crystal, space group, system, functional, result, lab value
α-germanium, -, ε_biax = -0.75% in the (001) plane, PW91, volume 23.7 Å³ per atom, "unstrained Ge (Fd-3m): volume 22.63 Å³/atom (298 K, diffraction)"
ordered Si0.5Ge0.5, No. 164, ε_biax = +2% in the (0001) plane, PBEsol, "elastic constant C44 41.77 GPa; energy relative to the unstrained cell 9.832 meV/atom; mean in-plane stress, positive in tension 3.670 GPa; Poisson's ratio (Hill average) 0.206; longitudinal speed of sound in a polycrystal 6.005 km/s; transverse speed of sound in a polycrystal 3.652 km/s", -
rhombohedral Sb, R-3m, -, PBE+D3(BJ), volume 29.7 Å³ per atom, volume 30.20 Å³/atom (diffraction)
marshite (copper(I) iodide), -, -, PBEsol, bulk modulus 49 GPa, "bulk modulus 36.6 GPa (powder, high-pressure neutron diffraction)"